Computed values

orthorhombic B1 Ga1 N4 Y2 [Pmm2, No. 25]
functional: rev-vdW-DF2
direction-averaged hole mass mh (harmonic mean): 0.274 m0

alpha-quartz-type aluminium phosphate, [11-20] axis strained uniaxially by -1.5%
functional: LDA
remark: doubtful
direction-averaged hole mass mh (harmonic mean): 4.796 m0

monoclinic Ge1 Mg2 O6 Si1 [Cc, No. 9]
functional: TPSS
direction-averaged hole mass mh (harmonic mean): 3.777 m0

trigonal Mo1 S3 Se1 W1 [P3m1, No. 156]
functional: rev-vdW-DF2
direction-averaged hole mass mh (harmonic mean): 0.894 m0

chalcopyrite magnesium silicon nitride
functional: PBE
direction-averaged hole mass mh (harmonic mean): 1.458 m0

hexagonal titanium orthosilicate [P63mc, No. 186], same cell size and shape as SnSiO4
functional: r2SCAN+rVV10
remark: doubtful
direction-averaged hole mass mh (harmonic mean): 1.950 m0

NbVO5 [Cm], -0.8% biaxial strain in the (001) plane
functional: PBEsol
direction-averaged hole mass mh (harmonic mean): 2.054 m0
strain energy: 1.945 meV/atom
average in-plane stress (tensile positive): -2.704 GPa

monoclinic Hf1 O4 Zr1 [P2/c, No. 13], same cell size and shape as ZrTiO4
functional: PBE
remark: doubtful
direction-averaged hole mass mh (harmonic mean): 1.255 m0

Mo2SSe3 [Imm2]
functional: GFN1-xTB (tight binding)
remark: doubtful: it relaxed to a cell whose proportions differ from the given one's by over 8%
direction-averaged hole mass mh (harmonic mean): 1.319 m0

cubic copper(I) oxide [Pn-3m, No. 224], +2.4% equibiaxial strain in (001)
functional: MS2
direction-averaged hole mass mh (harmonic mean): 0.443 m0
strain energy: 2.726 meV/atom
average in-plane stress (tensile positive): 0.397 GPa
measured: unstrained Cu2O (cuprite, Pn-3m): hole mass = 0.58 m_e

NaCuO [P4/mmm]
functional: PBE+D3
remark: doubtful
direction-averaged hole mass mh (harmonic mean): 2.058 m0

LiMoP2O8 [P21/c], -1.5% uniaxial strain along [100]
functional: PBE
remark: doubtful: the gap is so narrow that the bands may be inverted
direction-averaged hole mass mh (harmonic mean): 2.494 m0

monoclinic C1 O4 Si1 [P21, No. 4]
functional: PBE
direction-averaged hole mass mh (harmonic mean): 2.570 m0

rhombohedral K1 S2 Y1 [R-3m, No. 166], [11-20] axis strained uniaxially by +0.5%
functional: LAK
direction-averaged hole mass mh (harmonic mean): 0.642 m0

trigonal Hg1 Pb1 S2 [P3m1, No. 156]
functional: rev-vdW-DF2
direction-averaged hole mass mh (harmonic mean): 0.684 m0

orthorhombic Hf1 O6 Sr2 Zr1 [Pmna, No. 53]
functional: PBEsol
remark: doubtful
direction-averaged hole mass mh (harmonic mean): 2.215 m0